We ran r2SCAN meta-GGA on Li4BaSb2 (P63/mmc) and found that its formation energy is -0.92 eV per atom.
We ran r2SCAN meta-GGA on TaTiH3 (P4/nmm) and found that its magnetic moment is 0.00 μB per atom.
We ran r2SCAN+rVV10 on Zn3P2F2 (P2) and found that its magnetic moment is 0.00 μB per atom.
We ran r2SCAN+rVV10 on Hg2SrIF (P4/nmm) and found that its volume is 27.5 Å³ per atom.
When rock-salt NbC (Fm-3m) (wavelength: 633, thickness: 10) is calculated with PBEsol, from the optical spectrum, the plasma energy of the free electrons is 7.58 eV.
We ran r2SCAN meta-GGA on SnLiBr3 (R3c) and found that its electronic permittivity is 4.03, its lowest optical vibration at Γ is 40 cm⁻¹, its highest vibration at Γ, with the longitudinal shift is 256 cm⁻¹ and its mean frequency of the polar vibrations is 73 cm⁻¹.
When SrSiP2 (I4/mcm) is calculated with HSE06+D3, the magnetic moment is 0.00 μB per atom.
Experiment gives CaSn(BO3)2 (R-3) a refractive index of 1.778 (nordenskiöldine, at 589 nm, in the basal plane) and a size of the birefringence of 0.118 (nordenskioldine). We ran r2SCAN, of the electrons alone, at long wavelengths on CaSn(BO3)2 (R-3) and found that its refractive index is 1.758 and its birefringence is 0.120.
We ran linear response in PBEsol on Ga5NiSc (P4/mmm) and found that its electron-phonon coupling λ is 0.39.
We ran DFT (PBEsol) on Zn2BaLi6 (P-3m1) and found that its calculated band gap is 0.00 eV.
We ran r2SCAN+rVV10 on AlScSe3 (R3m) (remark: without LO-TO splitting) and found that its highest zone-center phonon is 439 cm⁻¹.
We ran r2SCAN meta-GGA on YbHF (P-62m) and found that its formation energy is -2.32 eV per atom.
When GaLiTeS (I212121) is calculated with r2SCAN meta-GGA, the volume is 24.5 Å³ per atom.
When MoRbO3F (P1) is calculated with r2SCAN meta-GGA, the formation energy is -2.43 eV per atom.
When Cu2NaSe2 (P42/m) is calculated with r2SCAN meta-GGA, the volume is 22.1 Å³ per atom.
Experimentally, CsBF4 (Pnma) has a volume of 18.12 Å³/atom (diffraction). When CsBF4 (P4/n) is calculated with r2SCAN meta-GGA, the volume is 16.6 Å³ per atom.